Simulation summary

The (0001) facet of rhombohedral InGaO3 (R-3) (t_film = 18.8 Å) was studied in PBE+D3, where its CBM depth below vacuum equals 4.53 eV.
A sheet of HfSe2 was studied in PBE, where its CBM depth below vacuum equals 4.94 eV.
A sheet of 3R-WS2 (R3m) (3 layers) was studied in PBE0 (remark: doubtful), where its CBM depth below vacuum equals 3.39 eV.
Experimentally, BN (cubic, F-43m) has an electron affinity of -0.3 eV. Within LDA, the (10-10) facet of w-boron nitride (t_film = 11.1 Å) is found to have a CBM depth below vacuum of 3.00 eV.
The Si_Sb defect in a sheet of BiSbSeTe2 (1/4 substitution) was studied in LAK (remark: doubtful), where its CBM depth below vacuum equals 4.41 eV.
Within PBE, the (11-20) facet of trigonal MgZn2O3 (P3m1) (t_film = 9.7 Å) is found to have a CBM depth below vacuum of 3.96 eV.
Within PBEsol, the (001) facet of tetragonal Nb2HfO6 (P4_2/mnm) (t_film = 9.0 Å) (remark: doubtful: the cells may differ in a second way, such as a distortion that only some of them made, so their differences needn't come from the stated change) is found to have a CBM depth below vacuum of 3.64 eV.
The (100) surface of Sr4MgZnN4 (Cmmm) (5.4 Å film) was studied in LDA, where its CBM depth below vacuum equals 2.29 eV.
Within PBE, the (11-20) facet of rhombohedral ordered PbSe0.5Te0.5 (R-3m) (t_film = 8.9 Å) is found to have a CBM depth below vacuum of 3.75 eV.
Within PBEsol, a 2D form of GeCrTe3 is found to have a CBM depth below vacuum of 4.67 eV.
A sheet of Janus SnSSe (P3m1) (2 layers) was studied in r2SCAN (remark: doubtful), where its CBM depth below vacuum equals 5.54 eV.
Within vdW-DF-cx, a 2D form of rhombohedral PbBrI (R3m) (number of layers: 1) (remark: doubtful) is found to have a CBM depth below vacuum of 4.15 eV.
The (11-20) surface of BAlN2 (P3m1) (5.7 Å film) was studied in HSE06, where its CBM depth below vacuum equals 2.39 eV.
Within HSE06@PBE, the (10-10) surface of Ge3Si (P63mc) (10.3 Å film, hydrogen-capped) is found to have a CBM depth below vacuum of 3.34 eV.
The (11-20) facet of trigonal InAl2N2P (P3m1) (t_film = 5.2 Å) was studied in PBEsol, where its CBM depth below vacuum equals 4.59 eV.
A 2D form of rhombohedral ordered InSe0.5S0.5 (R3m) (number of layers: 2) was studied in PBE0@PBE (remark: doubtful), where its CBM depth below vacuum equals 4.31 eV.
The (100) surface of Cu3BrI2 (Imm2) (6.3 Å film) was studied in HSE06, where its CBM depth below vacuum equals 3.77 eV.
Within PBEsol, a (110)-cut slab of cadmium germanium arsenide (ca. 8 Å thick, in the ordered crystal's own setting, outermost As sites occupied by P) is found to have a CBM depth below vacuum of 4.49 eV.
The (10-10) facet of 4H-silicon carbide (film thickness: 10.7 Å, termination: H) was studied in HSE06@PBE, where its CBM depth below vacuum equals 2.00 eV.
When SnSe (orthorhombic (GeS-type, Pnma)) is measured, the electron affinity is 4.03 eV ((100) face, photoemission plus optical absorption). Within RPBE, the (001) surface of rock-salt SnSe (Fm-3m) (9.0 Å film) is found to have a CBM depth below vacuum of 3.68 eV.
Within PBEsol, the (110) facet of monoclinic indium germanate (t_film = 16.0 Å) is found to have a CBM depth below vacuum of 5.88 eV.
The (10-10) facet of 2H-aluminium phosphide (t_film = 10.0 Å) was studied in PBE0@PBE, where its CBM depth below vacuum equals 3.31 eV.
Within HSE06@PBE, the (010) facet of monoclinic AgGaSeTe (Cc) (t_film = 8.6 Å) is found to have a CBM depth below vacuum of 3.80 eV.
In the lab, Ta2O5 (phase not stated) shows an electron affinity of 3.3 eV. The (010) facet of orthorhombic tantalum(V) oxide (Cmmm) (t_film = 19.7 Å) was studied in PBEsol, where its CBM depth below vacuum equals 4.80 eV.
The (010) surface of LaSbO4 (Pbcn) (19.4 Å film) was studied in HSE06@PBE, where its CBM depth below vacuum equals 2.07 eV.
A sheet of PbSnO2 (P4/nmm) (4 layers) was studied in r²SCAN+rVV10, where its CBM depth below vacuum equals 2.51 eV.
Within PBE, the (100) facet of orthorhombic ordered Ga0.8Al0.2Sb (Imm2) (t_film = 4.4 Å) is found to have a CBM depth below vacuum of 3.87 eV.
In the lab, KI (Fm-3m) shows an electron affinity of 1.1 eV. Within PBE, the (110) facet of CsCl-type potassium iodide (t_film = 15.4 Å) is found to have a CBM depth below vacuum of 1.98 eV.
The (10-11) facet of CaAl2Si2-type BaCd2As2 (t_film = 13.9 Å) was studied in r²SCAN+D3(BJ)-ATM, where its CBM depth below vacuum equals 3.76 eV.
Within PBE, the (110) facet of fcc lanthanum trihydride (t_film = 5.8 Å) is found to have a CBM depth below vacuum of 1.86 eV.
Within LDA, a 2D form of hexagonal MoSeTe (P6_3mc) (number of layers: 1) (remark: doubtful) is found to have a CBM depth below vacuum of 4.21 eV.
A sheet of Bi3SbTe6 (Pm) (1 layer) was studied in HSE06, where its CBM depth below vacuum equals 4.21 eV.